compound, space group, system, method, remark, magnetization M [μB per atom], experimental value
Cr2Pd3Pt3, Fmmm, spins alternating (100) planes, DFT (r2SCAN), -, 0.0, -
tetragonal Cs2CrF2I4, #139, -, hybrid DFT (HSE06), -, 0.3, -
rhombohedral Zn2CrAl3O8, #166, -, DFT (PBEsol), -, 0.2, -
orthorhombic Co2Pt2Ni, #44, -1.5% biaxial strain in the (001) plane, DFT (r2SCAN), -, 1.1, -
monoclinic nickel phosphorus trisulfide (NiPS3), #12, +3% uniaxial strain along [100], DFT-LDA, -, 0.0, -
cubic KReF6, #225, +2% uniaxial strain along [110], DFT (PBEsol), -, 0.2, -
MnCo2Fe9, P4/mmm, -, DFT (PBEsol), doubtful, 0.3, -
rhombohedral DyAgCu3Au, #160, -, DFT (r2SCAN), -, 0.8, -
cubic Co2GaGe, #225, +1.5% uniaxial strain along [111], WC, -, 0.3, -
tetragonal Mn2Ga3, #83, spins alternating (001) planes, DFT (r2SCAN), -, 0.0, -
tetragonal UCo5Si3, #123, -, DFT (r2SCAN), doubtful: it relaxed to a cell whose proportions differ from the given one's by over 8%, 0.5, -
BaMn2Ge2, I4/mmm, spins alternating (001) planes, DFT (r2SCAN), doubtful: it relaxed to a cell whose proportions differ from the given one's by over 8%, 0.0, -
cubic LaMn2, #227, -, vdW-DF, not the ground state, 1.9, -
tetragonal CrNi, #123, -, DFT (PBEsol), -, 0.0, -
tetragonal Hf5MoCo4, #123, +4.5% shear strain between [100] and [001], DFT (r2SCAN), -, 0.3, -
tetragonal Sc2Ni3MnGe4, #115, -, MS-PBEl, doubtful, 0.2, -
CoPt, R-3m, at 10 GPa, DFT (r2SCAN), -, 1.1, CoPt (P4/mmm) at ambient pressure: net moment 1.2 μB/atom
tetragonal Sc4CoCu3, #123, -, AM05, -, 0.0, -
cubic TiFe4In, #216, +1.6% biaxial strain in the (111) plane, DFT-LDA, doubtful, 0.9, -
VMnPd6, P4/mmm, -, DFT (PBEsol), -, 0.6, -
tetragonal EuCuSF, #129, -1% uniaxial strain along [001], TASK, -, 1.8, -
Fe5Al3, Im-3m, +1% biaxial strain in the (001) plane, PBEsol+SOC, -, 0.6, -
tetragonal HfTiMoCo, #99, -, DFT-LDA, doubtful, 0.0, -
cubic Ba2CePuO6, #225, -, HISS, -, 0.4, -
tetragonal Sc5Co4Ga, #123, -, TASK, -, 0.2, -
tetragonal Mo2Re2FeCoGa2, #115, -, DFT (PBEsol), -, 0.0, -
monoclinic Na2NiSnO4, #10, spins up-up-down, hybrid DFT (HSE06), -, 0.1, -
rhombohedral MnTiH6, #166, -, DFT (PBEsol), -, 0.1, -
hexagonal vanadium monoselenide (VSe), #194, -1.2% biaxial strain in the (10-10) plane, HISS, not the ground state, 1.5, -
Mn2HgC, R-3m, -, optB86b-vdW, -, 1.1, -
tetragonal MnFe2Zn, #123, -, TASK, -, 1.2, -
trigonal TiNb3O8, #164, -, rev-vdW-DF2, -, 0.2, -